Calculated properties

compound & space group & system & functional & remark & result & lab value \\
\hline
HfNb$_3$Pt$_8$ & Immm, no. 71 & - & HSE06 hybrid DFT & - & computed energy band gap 0.00 eV & - \\
Mo$_3$VS$_2$Se$_6$ & Pm, no. 6 & (001)-plane biaxial strain: +2.4%, cell clamped out of plane & vdW-DF-C09 & - & density of states within about 0.4 eV of the Fermi energy 0.334 states/eV per atom & - \\
CaPtO$_3$ & Cmcm, no. 63 & - & DFT (PBEsol) & - & V/N 11.3 Å^3/atom & volume = 11.40 Å³/atom (diffraction) \\
Y$_2$SnTe$_4$ & Cm, no. 8 & - & HSE06 hybrid DFT & - & V/N 35.1 Å^3/atom & - \\
CoMgGe & P4/nmm, no. 129 & in the CoGaGe lattice & DFT (PBEsol) & - & mean NN distance 2.386 angstrom; mean bond length between the Mg site and its 10 nearest neighbours 2.706 angstrom & - \\
Fe$_5$Si & P4/mmm, no. 123 & - & r2SCAN meta-GGA & - & lattice parameter a 2.952 angstrom; cell parameter along the c axis 7.937 angstrom; calculated density 7.377 g cm⁻³; mean NN distance 2.460 angstrom & - \\
IrAgCu2 & P2/m & - & DFT-LDA & - & enthalpy of formation 0.26 eV/atom & - \\
HfTaMn2 & Cmmm & - & DFT (PBEsol) & - & calculated density 13.51 g cm⁻³; mean NN distance 2.632 angstrom & - \\
YAu$_2$Al$_2$ & I4/mmm, no. 139 & - & r²SCAN+SOC & - & density of states within about 0.2 eV of the Fermi energy 0.486 states/eV per atom & - \\
Sr$_2$HfFeO$_6$ & Fm$\bar{3}$m, no. 225 & - & CHGNet 0.3.0 (machine-learned potential) & - & bulk modulus B 120 GPa & - \\
VMnAl$_2$ & P4/mmm, no. 123 & (001) biaxial strain, ε = +1.5% & HISS & - & net magnetization 0.97 μ_B/atom & - \\
ScSiSe$_3$ & R$\bar{3}$, no. 148 & - & r²SCAN+D3(BJ) & - & electron band mass 0.89 m₀ & - \\
Hf3ScP4 & P3m1 & - & PET-OMAD-S (machine-learned potential) & without LO-TO splitting & highest Γ-point phonon frequency 384 cm^-1 & - \\
Ti$_6$PtIn & Pm$\bar{3}$, no. 200 & at 1.5 GPa & optB88-vdW & - & V/N 16.6 Å^3/atom & - \\
LaFe$_2$Sn & P6$_3$/mmc, no. 194 & - & DFT (PBEsol) & - & net magnetization 0.82 μ_B/atom & - \\
YGaH$_6$ & Fm$\bar{3}$m, no. 225 & - & DFT (PBEsol) & - & Poisson's ratio from the Hill-averaged bulk and shear moduli 0.319; aggregate compressional wave velocity V$_P$ 5.393 km s⁻¹; polycrystalline transverse sound velocity 2.783 km s⁻¹; Debye temperature from elastic wave velocities 383.8 K & - \\
W$_3$ZrS$_7$Te & P3m1, no. 156 & - & HSE06+D3(BJ) & - & density of states within about 0.4 eV of the Fermi energy 0.104 states/eV per atom & - \\
Al$_4$N$_2$AsSb & P$\bar{4}$m2, no. 115 & in the Ga$_4$N$_2$AsSb lattice & DFT (PBEsol) & - & density of states within about 0.2 eV of the Fermi energy 0.263 states/eV per atom & - \\
Hf4Se & Pm-3m & - & HSE06 hybrid DFT & - & computed energy band gap 0.00 eV & - \\
C3H3IO2 & Cmce & at 0.5 GPa & PBEsol0 & - & computed lowest direct bandgap 4.298 eV & - \\
Pb$_2$Hg$_4$SSe$_5$ & P3m1, no. 156 & - & PET-OMat-S (machine-learned potential) & - & enthalpy of formation -0.24 eV/atom & - \\
FeCo$_2$Ir$_2$ZnGa$_2$ & Imma, no. 74 & - & HSE06 hybrid DFT & doubtful: it includes the strain energy of another functional's geometry & relative energy E$_{rel}$ (reference: P4mm ordering) -26.79 meV per atom & - \\
MgGeSe$_2$ & P4/mmm, no. 123 & - & vdW-DF-cx & - & bulk modulus B 65 GPa & - \\
NpS2 & P4/nmm & - & HISS & - & computed energy band gap 0.00 eV & - \\